Calculated properties

| Compound | Symmetry | Functional | Volume [Å³ per atom] | experiment |
|---|---|---|---|---|
| Ca2LaTaO6 | P21/c | PBEsol | 14 | - |
| Co3Pt | Imm2 | PBEsol | 12 | - |
| cubic Laves phase Co2Ta | - | mBEEF | 13 | volume = 12.59 Å³/atom (diffraction) |
| GaInSc5N7 | R3m | PBEsol | 11 | - |
| InP | P6_3/mmc | PBEsol | 21 | InP (F-43m): volume = 25.41 Å³/atom (diffraction) |
| HgCu2SiSeS2Te | Cm | r2SCAN | 22 | - |
| anti-Ruddlesden–Popper Bi2Ca4O | - | MACE-MPA-0 (machine-learned potential) | 27 | - |
| A15 PdV3 | Pm-3n | HSE06 | 13 | volume = 14.07 Å³/atom (diffraction) |